Computed values

TiVMoCo [F-43m, No. 216] by DFT (PBEsol) (remark: doubtful) -> Fermi velocity averaged over the Fermi surface 2.422 10⁵ m/s
V3Mo5N8 [P-3m1, No. 164], arsenic substituting for nitrogen (As_N) (next to 3 Mo and 3 V), 1/16 substitution by SG4 -> density of states within about 0.4 eV of the Fermi energy 0.481 states/eV per atom
Ba2Ag2SeTeF2 [P4mm, No. 99], antimony substituting for tellurium (Sb_Te), 1/4 substitution by r2SCAN meta-GGA -> cell parameter a 4.438 angstrom, c-axis lattice parameter 9.677 angstrom, average distance from the impurity site to the 4 nearest atoms 2.775 angstrom, ΔV_atom/V_atom 0.153 %
ordered GaP0.5As0.25Sb0.25 [Pm, No. 6], neutral gallium vacancy (V_Ga) (next to 2 As, 1 P and 1 Sb), 32-atom supercell, elemental reference states by DFT-LDA (remark: doubtful) -> defect formation enthalpy ΔHf 2.07 eV
Ti5RuFe4 [P4/mmm, No. 123], hafnium substituting for titanium (Hf_Ti) (site 1 of 3), 1/20 substitution by r2SCAN+rVV10 -> density of states within about 0.4 eV of the Fermi energy 0.317 states/eV per atom
H2CoSO5 [C2/c, No. 15], nitrogen substituting for oxygen (N_O) (next to 1 H and 1 S), 5% N doping by DFT (PBEsol) -> total spin magnetic moment of the cell 13 μ_B, largest on-site spin moment 2.583 μ_B
ordered Mg1.5Cd0.5SnO4 [Imm2, No. 44], neutral cadmium-on-tin antisite (Cd_Sn), calculated in a cell of 28 atoms by OFR2 -> total spin magnetic moment of the cell 1.999 μ_B, largest on-site spin moment 0.308 μ_B
Be17Zr2 [R-3m, No. 166], yttrium substituting for zirconium (Y_Zr), 1/4 substitution by DFT (PBEsol) -> density of states within about 0.4 eV of the Fermi energy 0.165 states/eV per atom
SrGeN2 (1 1 0) [I-42d, No. 122], d_slab = 6.0 Å by vdW-DF-cx -> valence band maximum below the vacuum level 3.50 eV
Rh2AuIn [P4/mmm, No. 123], gallium substituting for gold (Ga_Au), 25% Ga doping by DFT (PBEsol) -> density of states within about 0.4 eV of the Fermi energy 0.750 states/eV per atom
Ga4AlN2P3 [R3m, No. 160] by r2SCAN+SOC (remark: doubtful: it includes the strain energy of another functional's geometry) -> enthalpy of formation -0.38 eV per atom
Si2CGe [Pmc21, No. 26], lead substituting for silicon (Pb_Si) (site 1 of 4), 1/16 substitution by WC (remark: doubtful: the cell, or its vacuum, may be too small for this result) -> density of states within about 0.4 eV of the Fermi energy 0.126 states/eV per atom
CaMg5La4 [P4/mmm, No. 123] by SevenNet-l3i5 (machine-learned potential) -> G_VRH 8.77 GPa, E_VRH 24.19 GPa, elastic stiffness constant C11 36.54 GPa, elastic stiffness constant C12 31.71 GPa, elastic stiffness constant C13 31.82 GPa, elastic stiffness constant C33 37.91 GPa
ordered Cd0.875Hg0.125Se [P3m1, No. 156], neutral cadmium vacancy (V_Cd) (site 3 of 7), 48-atom supercell, elemental reference states by DFT-LDA (remark: doubtful: it includes the strain energy of another functional's geometry) -> defect formation enthalpy ΔHf 3.71 eV
Ru3NiAl4 [Pmmm, No. 47] by r2SCAN+rVV10 -> density of states within about 0.4 eV of the Fermi energy 0.517 states/eV per atom
V4Mo5 [C2/m] by MACE-MPA-0 (machine-learned potential) -> lowest optical-branch frequency at the BZ center (negative for an imaginary mode) 141.1 cm-1
RhSn2 [I4/mcm, No. 140], niobium substituting for rhodium (Nb_Rh), 1/8 substitution by HSE06 hybrid DFT -> density of states within about 0.4 eV of the Fermi energy 0.304 states/eV per atom
Ti3V2CN4 [I4mm, No. 107], neutral nitrogen vacancy (Vac_N) (site 2 of 4), calculated in a cell of 50 atoms by r2SCAN meta-GGA -> density of states within about 0.4 eV of the Fermi energy 0.460 states/eV per atom
PbCd3S4 [Cm, No. 8] by N12 -> mh* (harmonic average over directions) 0.989 mₑ, G_VRH 11.28 GPa, E_VRH 30.51 GPa, isotropic Poisson ratio (VRH) 0.352, longitudinal sound velocity vl (polycrystalline) 3.026 km s⁻¹, polycrystalline transverse sound velocity 1.445 km s⁻¹
K2InBiCl6 [R3, No. 146], barium substituting for potassium (Ba_K) (site 2 of 2), 1/8 substitution by r2SCAN meta-GGA -> total spin magnetic moment of the cell 1 μ_B, largest on-site spin moment 0.425 μ_B
roquesite (copper indium sulfide), vanadium substituting for indium, 1/8 substitution by DFT (PBEsol) -> ΔE_sub -0.01 eV
FePt3Cu2 [Cmmm], (010) surface, 5.8 Å film by HSE06 hybrid DFT (remark: doubtful: it includes the strain energy of another functional's geometry) -> E_surf 1.98 J/m2
PtPdNi2, (11-20)-oriented film, thickness ≈ 8 Å, Zn substituted for the outermost Pd by optB88-vdW -> total magnetic moment per atom 0.45 μB/atom
Y2ZnIn [Fm-3m, No. 225] by r2SCAN+D3(BJ)-ATM+SOC -> density of states within about 0.4 eV of the Fermi energy 0.606 states/eV per atom
MgHfPtPd [F-43m, No. 216] by PET-OMat-S (machine-learned potential) -> enthalpy of formation -0.89 eV per atom
V3Ni2 [I4/mmm], (001) surface, 9.5 Å film by r2SCAN meta-GGA -> vacuum work function 5.09 eV
SrRhIrGe2 [F222, No. 22] by DFT (PBEsol) -> density of states within about 0.4 eV of the Fermi energy 0.321 states/eV per atom
ZrS2 [Fd-3m], (001) surface, 10.3 Å film by r2SCAN meta-GGA -> electron affinity 5.16 eV
chalcopyrite copper gallium telluride, phosphorus substituting for copper (P_Cu), 1/8 substitution by HSE06 hybrid DFT -> calculated maximum gap around the Fermi energy 0.738 eV, calculated E_gap (HOMO-LUMO) 0.738 eV; vs observed: undoped CuGaTe2 (I-42d): band gap = 1.24 eV (at about 300 K)
NbRh3 [Pm-3m], (111) surface, 6.7 Å film by r2SCAN+SOC -> density of states within about 0.2 eV of the Fermi energy 1.000 states/eV per atom
Hf2Ti2C3N (11-20) [R-3m, No. 166], d_slab = 7.9 Å by r2SCAN meta-GGA -> density of states within about 0.2 eV of the Fermi energy 0.277 states/eV per atom
ordered In0.375Ga0.125Al0.5P [P3m1, No. 156], neutral phosphorus vacancy (V_P) (site 8 of 8), calculated in a cell of 48 atoms by DSH -> calculated maximum gap around the Fermi energy 0.800 eV, calculated E_gap (HOMO-LUMO) 0.000 eV, total spin magnetic moment of the cell 1 μ_B, largest on-site spin moment 0.076 μ_B